Simulation summary

trigonal Ti3V3C4 in #156 | PBE (remark: doubtful: it includes the strain energy of another functional's geometry) | ΔH_f -0.52 eV/atom
rhombohedral Au5Al in #155 | PBE | ΔH_f -0.15 eV/atom
cubic TiFe2C in #225 | PBEsol | ΔH_f 0.35 eV/atom
monoclinic PtNi3Ge4 in #6 | r2SCAN | density of states at the Fermi energy 0.334 states/eV per atom
hexagonal VNbC2 in #187, under biaxial strain of -3% in the (0001) plane | r2SCAN | computed band-gap energy 0.00 eV
monoclinic Pd3PtGe2Si2 in #6 | PBEsol | volume 15.3 Å³ per atom
orthorhombic ordered Sn0.25Si0.75 in #63 | LDA | speed of sound (shear waves, polycrystal) 3.741 km s⁻¹ | elastic-constant Debye temperature T_D 436.8 K
NbSSe, two-dimensional crystal, -3% equibiaxial in-plane strain | LDA (remark: doubtful) | work function φ 5.73 eV
trigonal V2Sn2S7Se in #156, +1% [11-20] uniaxial strain | PBE+D3(BJ) | volume 20.0 Å³ per atom
tetragonal Fe2CoPd in #123 | PBE | volume 12.7 Å³ per atom
Sc5In2N7 in Immm, -1.6% uniaxial strain along [100] | PBEsol | largest Sc–ligand distance in the first coordination shell 2.278 angstrom | mean strain normal to the load axis 0.345 %
cubic Li3In in #225, +3% [110] uniaxial strain | SevenNet-0 (machine-learned potential) | volume 18.6 Å³ per atom
W4S3Se5 in P3m1, +2% biaxial strain in the (0001) plane | PBE+D3(BJ) | hole effective mass (harmonic mean over directions) 0.807 m0 | total energy per atom referenced to zero strain 11.45 meV per atom | average in-plane stress (tensile positive) 4.790 GPa
SrTiO3 in R3m | revPBE (remark: doubtful: it includes the strain energy of another functional's geometry) | E − E(P4mm) -0.76 meV per atom
Sc2OSeTe in P1 | LAK (remark: doubtful: it includes the strain energy of another functional's geometry) | ΔH_f -2.02 eV/atom
orthorhombic MnCuP in #62 | LDA | net spin moment 0.37 μB/atom
trigonal Ge2SbInTe5 in #156, P3m1 ordered phase, 40% dissimilar pairs | HSE06 | computed band-gap energy 0.00 eV
monoclinic HfMo2N3 in #8 | PBEsol | volume 10.4 Å³ per atom
double perovskite Rb2AgSbCl6, biaxially strained by +2.4% in the (111) plane, cell otherwise fixed | r²SCAN+D3(BJ) | hole effective mass (harmonic mean over directions) 0.423 m0
tetragonal niobium arsenide (NbAs) in #109 | AM05 | second-order elastic constant C44 92.37 GPa | Hill-averaged Poisson ratio 0.271 | isotropic aggregate V_P 6.148 km s⁻¹ | speed of sound (shear waves, polycrystal) 3.444 km s⁻¹ | elastic-constant Debye temperature T_D 441.3 K [expt.: Debye temperature 450 K (Weyl semimetal phase, single crystal, calorimetric, thermal relaxation calorimetry)]
zinc-blende GaSb in F-43m, +3% uniaxial strain along [111], other dimensions held | PBE | lowest optical phonon frequency at Γ (imaginary shown as negative) 200.0 1/cm
trigonal ordered Mg0.5Zn0.5O in #156, under biaxial strain of -2% in the (10-10) plane | PBEsol | conduction-band effective mass 0.30 m0
Mg2SnGeO6 in R3 | MACE-MPA-0+D3(BJ) (machine-learned potential) | shear modulus (VRH average) 100.3 GPa | polycrystalline Young's modulus (Hill) 254.2 GPa | second-order elastic constant C11 325.1 GPa | second-order elastic constant C12 121.5 GPa | second-order elastic constant C13 112.8 GPa | second-order elastic constant C33 293.6 GPa
trigonal ordered Cd0.5Mg0.5Te in #156, under biaxial strain of -1.6% in the (0001) plane | PBEsol | a-axis lattice constant 4.502 angstrom | unit-cell parameter c 7.565 angstrom | density 4.901 g/cm3 | average nearest-neighbor distance 2.779 angstrom | shortest Mg–X distance (X in the first shell) 2.766 angstrom | largest Mg–ligand distance in the first coordination shell 2.792 angstrom
orthorhombic Pb3HfNb2O9 in #65 | PBEsol | largest Pb–ligand distance in the first coordination shell 2.897 angstrom
monoclinic NiSbTe4 in #10, under biaxial strain of -0.8% in the (010) plane | PBE+D3(BJ) | largest Sb–ligand distance in the first coordination shell 3.007 angstrom | (010) out-of-plane strain 0.627 %
trigonal CoNi2Si6 in #164 | MACE-MPA-0 (machine-learned potential) | ΔH_f -0.41 eV/atom
orthorhombic Ni3Cu3Sn2 in #25, under biaxial strain of +1% in the (001) plane | MACE-MPA-0 (machine-learned potential) | total energy per atom referenced to zero strain 1.572 meV per atom | average in-plane stress (tensile positive) 1.824 GPa
tetragonal Ba2SnTiO6 in #123, +1% [100] uniaxial strain | PBE | total energy per atom referenced to zero strain 0.821 meV per atom | uniaxial normal stress (compression negative) 2.037 GPa
orthorhombic MnFe2Pt in #25, -3% [010] uniaxial strain | revTPSS | net spin moment 2.34 μB/atom
tetragonal BaSrHf2O6 in #123 | PBE | conduction-band effective mass 0.47 m0
tetragonal Ca6N2PAs in #123 | PBEsol | conduction-band effective mass 0.25 m0